| Crystal | Symmetry | System | Functional | Remark | Result | experimental value |
|---|---|---|---|---|---|---|
| trigonal RbLiGeF6 | P312, No. 149 | [0001]–[1-100] shear strain: +3.6% | DD-RSH-CAM | - | calculated minimum direct band gap 14.03 eV | - |
| hexagonal W4MoC5 | P-6m2, No. 187 | - | PBEsol+DMFT | - | highest long-lived on-site d-electron moment in the paramagnetic (PM) phase 0.051 μ_B; maximum instantaneous local moment of a d shell 1.703 μ_B; QP mass enhancement 1.014 | - |
| trigonal NiPTe | P3m1, No. 156 | - | rVV10 | - | calculated density 6.193 g/cm³; average nearest-neighbour interatomic distance 2.410 Å; unit-cell parameter a 3.715 Å; c-axis lattice parameter 4.874 Å; average of the 3 shortest interatomic distances from the P site 2.322 Å | - |
| In2TeS4 | C2/m | -1.5% biaxial strain in the (001) plane | LDA | - | atomic volume 23.9 Å³/atom | - |
| Ba2MgSe2Cl2 | I4/mmm | - | DD-RSH-CAM | - | calculated VBM–CBM gap 3.93 eV | - |
| trigonal Ta2Nb2CN | P3m1, No. 156 | - | SOGGA | - | heat of formation -0.81 eV per atom | - |
| orthorhombic Zr2TiHfO8 | Imm2, No. 44 | - | HSE06 | - | calculated VBM–CBM gap 4.20 eV | - |
| ω-titanium | - | -2.4% [1-100] uniaxial strain | AM05 | doubtful: the average over energy may be far from the value at the Fermi level itself, and can even change the other way | density of electronic states g(E) within roughly 0.2 eV on either side of the Fermi level 0.990 states/eV per atom | - |
| monoclinic AlGaSe2 | Cm, No. 8 | lattice fixed to that of AlGaTe2 | rVV10 | - | softest optical mode frequency at q = 0 (negative if unstable) 45.90 cm^-1 | - |
| trigonal Mg3Cd3Se2Te4 | P3m1, No. 156 | (0001) biaxial strain, ε∥ = +1%, ε⊥ = 0 | r2SCAN | - | softest optical mode frequency at q = 0 (negative if unstable) 21.40 cm^-1; average electronic part of the relative permittivity 5.854; static refractive index n(0) averaged over directions 2.420 | - |
| orthorhombic In2AlGaNSb3 | Pmm2, No. 25 | - | LDA | - | calculated VBM–CBM gap 0.00 eV | - |
| orthorhombic BaMgAg2Zn | Imm2, No. 44 | - | optB88-vdW | - | atomic volume 24.7 Å³/atom | - |
| Rh3Ag2Sb | P-3m1 | +1.2% biaxial strain in the (0001) plane | HSE06 | - | density of electronic states g(E) within roughly 0.2 eV on either side of the Fermi level 0.577 states/eV per atom; ΔE vs. the undeformed cell 4.651 meV atom⁻¹; average of the two in-plane principal stresses (tension taken as positive) 3.792 GPa | - |
| AgF3 | P6322 | - | r2SCAN+D3(BJ)+SOC | - | atomic volume 13.5 Å³/atom | - |
| cubic MgHfNiZn | F-43m, No. 216 | lattice fixed to that of MgHfPtZn | r2SCAN | without LO-TO splitting | highest Γ-point phonon frequency 255 cm^-1 | - |
| tetragonal Hf2Al | I4/mcm, No. 140 | lattice fixed to that of Hf2Si | PET-OMat-S (machine-learned potential) | - | softest optical mode frequency at q = 0 (negative if unstable) 69.35 cm^-1 | - |
| rhombohedral Na3MnH6 | R-3, No. 148 | (11-20) biaxial strain, ε = -1.2% | PBEsol | - | softest optical mode frequency at q = 0 (negative if unstable) 78.05 cm^-1 | - |
| monoclinic Sr3Ca5N4F4 | Cm, No. 8 | - | r2SCAN | - | heat of formation -2.17 eV per atom | - |
| cubic LiNbOsGe | F-43m, No. 216 | - | SCAN | - | atomic volume 14.0 Å³/atom | - |
| orthorhombic Mg4ZnO5 | Immm, No. 71 | (010) biaxial strain, ε = -3% | PET-OMat-S (machine-learned potential) | - | ΔE vs. the undeformed cell 17.48 meV atom⁻¹; average of the two in-plane principal stresses (tension taken as positive) -10.35 GPa | - |
| Sr2BiH2 | I4/mmm | - | r2SCAN | - | unit-cell parameter a 4.065 Å; c-axis lattice parameter 14.22 Å; calculated density 5.459 g/cm³; average nearest-neighbour interatomic distance 2.690 Å; average distance from Bi to its 20 nearest neighbors 3.890 Å | - |
| monoclinic SbSO3F | P21/m, No. 11 | - | r2SCANh+SOC | - | calculated minimum direct band gap 5.081 eV | - |
| monoclinic AlGa2P2Sb | Cm, No. 8 | (100) biaxial strain, ε = +2% | PBEsol | without LO-TO splitting | highest Γ-point phonon frequency 411 cm^-1 | - |
| orthorhombic AuCu3 | Pmmm, No. 47 | - | LDA | - | atomic volume 12.5 Å³/atom | AuCu3 (Pm-3m): volume 13.08 Å³/atom (diffraction) |